Simulation summary

Within r2SCAN+D3(BJ), NbWSSe3 in P3m1 (at 2 GPa) (remark: without LO-TO splitting) is found to have a highest phonon wavenumber at q = 0 (without LO–TO splitting) of 410 cm-1.
Within r2SCAN meta-GGA, VGaFe2 in P4/mmm (using the VGaRu2 cell parameters) (remark: doubtful; without LO-TO splitting) is found to have a highest phonon wavenumber at q = 0 (without LO–TO splitting) of 261 cm-1.
Heusler NbRu2Ga in Fm-3m was studied in DFT (PBEsol) (remark: without LO-TO splitting), where its highest phonon wavenumber at q = 0 (without LO–TO splitting) equals 238 cm-1.
TaNiCo4 in F-43m was studied in r2SCAN meta-GGA (remark: without LO-TO splitting), where its highest phonon wavenumber at q = 0 (without LO–TO splitting) equals 394 cm-1.
Within PET-OMAD-S (machine-learned potential), Ni2Ga2Al in P-3m1 (+1% biaxial strain in the (0001) plane) (remark: without LO-TO splitting) is found to have a highest phonon wavenumber at q = 0 (without LO–TO splitting) of 340 cm-1.
ZnAlPS in R3m was studied in PET-OMAD-S (machine-learned potential) (remark: without LO-TO splitting), where its highest phonon wavenumber at q = 0 (without LO–TO splitting) equals 453 cm-1.
Within PET-MAD-S 1.6+D3(BJ) (machine-learned potential), Cd5Hg3S8 in P3m1 (remark: without LO-TO splitting) is found to have a highest phonon wavenumber at q = 0 (without LO–TO splitting) of 302 cm-1.
c-BN (+3.6% uniaxial strain parallel to [001]) was studied in non-SCC DFTB (tight binding) (remark: without LO-TO splitting), where its highest phonon wavenumber at q = 0 (without LO–TO splitting) equals 838 cm-1. In experiments on unstrained BN (zinc blende, F-43m), the highest zone-centre phonon is 1055 cm⁻¹ (UV Raman).